Simulation summary

We ran TASK on trigonal indium gallium antimonide (InGa5Sb6) in P3m1, #156 and found that its effective mass of electrons is 0.03 m₀.
We ran DD-r2SCANH on Ga3AlN4 in P-43m (+2.4% biaxial strain in the (001) plane) and found that its calculated lowest direct bandgap is 3.770 eV. Experimentally, Ga3AlN4 (alloy, P63mc) has a band gap of 3.95 eV (film, 106 nm, 300 K, spectroscopic ellipsometry).
When GaAlPBi in Pmm2 is calculated with LDA, the wavenumber of the lowest-lying optical phonon at the Brillouin zone centre (negative if imaginary) is 56.53 cm^-1.
When monoclinic SnSi3O8 in P2/m, #10 is calculated with LDA, the calculated bandgap energy is 3.37 eV.